YIn3N4 (space group Pm-3m) | DFT (r2SCAN) | polycrystalline P-wave velocity: 6.454 km/s | transverse elastic wave velocity in the polycrystal: 3.761 km/s | Debye temperature (elastic): 524.9 K
antiperovskite Ca3SnO (space group Pm-3m) | MACE-MPA-0 (machine-learned potential) | polycrystalline P-wave velocity: 5.723 km/s | transverse elastic wave velocity in the polycrystal: 3.480 km/s | Debye temperature (elastic): 402.0 K
ordered ZnSe0.75S0.25 (space group Pm-3m) | MACE-MPA-0 (machine-learned potential) | polycrystalline P-wave velocity: 4.532 km/s | transverse elastic wave velocity in the polycrystal: 2.478 km/s | Debye temperature (elastic): 310.3 K
MgCuAl4O8 (space group F-43m) | MACE-MPA-0 (machine-learned potential) | polycrystalline P-wave velocity: 8.656 km/s | transverse elastic wave velocity in the polycrystal: 4.678 km/s | Debye temperature (elastic): 727.4 K
kappa-Co3AlC (space group Pm-3m), on the lattice of Co3ZnC | SevenNet-0 (machine-learned potential) | polycrystalline P-wave velocity: 6.768 km/s | transverse elastic wave velocity in the polycrystal: 3.361 km/s | Debye temperature (elastic): 513.6 K
Sr2ZrPbO6 (space group Fm-3m) | MACE-MPA-0 (machine-learned potential) | polycrystalline P-wave velocity: 6.031 km/s | transverse elastic wave velocity in the polycrystal: 3.255 km/s | Debye temperature (elastic): 436.7 K
WNbCo4 (space group F-43m) | MACE-MPA-0 (machine-learned potential) | polycrystalline P-wave velocity: 5.548 km/s | transverse elastic wave velocity in the polycrystal: 2.733 km/s | Debye temperature (elastic): 395.1 K
ordered Si0.5Sn0.5 (space group Fm-3m) | DFT (r2SCAN) | polycrystalline P-wave velocity: 4.485 km/s | transverse elastic wave velocity in the polycrystal: 2.257 km/s | Debye temperature (elastic): 268.3 K
SC16 gallium arsenide | DFT (PBEsol) | polycrystalline P-wave velocity: 4.686 km/s | transverse elastic wave velocity in the polycrystal: 2.761 km/s | Debye temperature (elastic): 331.2 K; vs experimental value: GaAs (F-43m): longitudinal speed of sound 5.15 km/s (acoustic velocity for backward Brillouin scattering), transverse speed of sound 3.35 km/s (300 K), Debye temperature 344 K (0 K)
Al3GaSb2As2 (space group Pmm2) | DFT (PBEsol) | polycrystalline P-wave velocity: 4.933 km/s | transverse elastic wave velocity in the polycrystal: 2.783 km/s | Debye temperature (elastic): 311.5 K
EuGe2-type CaSi2 (space group P-3m1) | DFT (PBEsol) | polycrystalline P-wave velocity: 6.474 km/s | transverse elastic wave velocity in the polycrystal: 3.597 km/s | Debye temperature (elastic): 433.5 K
RuFe (space group Pm-3m) | DFT (r2SCAN) (remark: doubtful) | polycrystalline P-wave velocity: 6.079 km/s | transverse elastic wave velocity in the polycrystal: 3.233 km/s | Debye temperature (elastic): 455.8 K
β-HgS (space group F-43m) | DFT (r2SCAN) | polycrystalline P-wave velocity: 3.227 km/s | transverse elastic wave velocity in the polycrystal: 1.379 km/s | Debye temperature (elastic): 156.0 K; vs experimental value: HgS (cinnabar, P3121): longitudinal speed of sound 2.4 km/s, transverse speed of sound 1.27 km/s; HgS (phase not stated): Debye temperature 152 K (calorimetric, extrapolated to 0 K)
double perovskite Cs2AgInBr6 (space group Fm-3m) | DFT (PBEsol) | polycrystalline P-wave velocity: 2.962 km/s | transverse elastic wave velocity in the polycrystal: 1.488 km/s | Debye temperature (elastic): 155.7 K
fcc iron (space group Fm-3m) | DFT (PBEsol) (remark: not the ground state; doubtful) | polycrystalline P-wave velocity: 7.803 km/s | transverse elastic wave velocity in the polycrystal: 4.484 km/s | Debye temperature (elastic): 691.7 K; vs experimental value: Fe (Im-3m): longitudinal speed of sound 5920 m/s (acoustic wave velocities), transverse speed of sound 3240 m/s (298 K, Armco iron), Debye temperature 453 K (calorimetric, fitted to heat capacity curve)
cubic scandium nitride | DFT (PBE) | polycrystalline P-wave velocity: 9.812 km/s | transverse elastic wave velocity in the polycrystal: 6.079 km/s | Debye temperature (elastic): 885.5 K; vs experimental value: Debye temperature 721 K
mercury telluride (space group F-43m) | DFT (r2SCAN) | polycrystalline P-wave velocity: 2.756 km/s | transverse elastic wave velocity in the polycrystal: 1.335 km/s | Debye temperature (elastic): 135.9 K; vs experimental value: longitudinal speed of sound 2.76 km/s (298 K), Debye temperature 141.5 K
galena (lead sulfide) (space group Fm-3m) | MACE-MPA-0 (machine-learned potential) | polycrystalline P-wave velocity: 3.388 km/s | transverse elastic wave velocity in the polycrystal: 1.861 km/s | Debye temperature (elastic): 205.2 K; vs experimental value: longitudinal speed of sound 3460 m/s (NaCl type), transverse speed of sound 1910 m/s, or 1.91 km/s (NaCl type), Debye temperature 229 K (from elastic constants)
cubic SRO | MACE-MPA-0 (machine-learned potential) | polycrystalline P-wave velocity: 6.313 km/s | transverse elastic wave velocity in the polycrystal: 3.059 km/s | Debye temperature (elastic): 439.6 K; vs experimental value: SrRuO3 (Pnma): longitudinal speed of sound 6.312 km/s (polycrystal, 295 K, experimental column of Table IV), transverse speed of sound 3.083 km/s (polycrystal, 295 K, experimental column of Table IV), Debye temperature 413 K (polycrystal, calorimetric, T^3 term of the low-temperature specific heat)
AlN (space group Fm-3m) | PET-MAD-S 1.6 (machine-learned potential) | polycrystalline P-wave velocity: 10.99 km/s | transverse elastic wave velocity in the polycrystal: 6.992 km/s | Debye temperature (elastic): 1133 K; vs experimental value: AlN (hexagonal, P63mc): Debye temperature 950 K (from elastic constants, from polycrystalline elastic constants); AlN (wurtzite, P63mc): longitudinal speed of sound 10127 m/s, or 10.127 km/s, transverse speed of sound 6333 m/s
Cs2GeI6 (space group Fm-3m) | MACE-MPA-0+D3(BJ) (machine-learned potential) | polycrystalline P-wave velocity: 1.864 km/s | transverse elastic wave velocity in the polycrystal: 0.867 km/s | Debye temperature (elastic): 83.93 K
B3 zinc oxide | MACE-MPA-0 (machine-learned potential) | polycrystalline P-wave velocity: 5.827 km/s | transverse elastic wave velocity in the polycrystal: 2.759 km/s | Debye temperature (elastic): 399.1 K; vs experimental value: ZnO (P63mc): transverse speed of sound 2.84 km/s (Voigt-Reuss-Hill average of measured elastic constants); ZnO (hexagonal, point group 6mm, P63mc): longitudinal speed of sound 6400 m/s (single crystal, extensional mode); ZnO (wurtzite, P63mc): Debye temperature 416 K (calorimetric, low-temperature limit)
gallium antimonide (space group F-43m), in the InSb lattice | RPBE+D3 (remark: doubtful) | polycrystalline P-wave velocity: 3.176 km/s | transverse elastic wave velocity in the polycrystal: 2.218 km/s | Debye temperature (elastic): 218.0 K; vs experimental value: unstrained GaSb (zincblende, F-43m): Debye temperature 266 K (300 K)
L12 LaPd3 | CHGNet 0.3.0 (machine-learned potential) | polycrystalline P-wave velocity: 3.543 km/s | transverse elastic wave velocity in the polycrystal: 1.289 km/s | Debye temperature (elastic): 163.5 K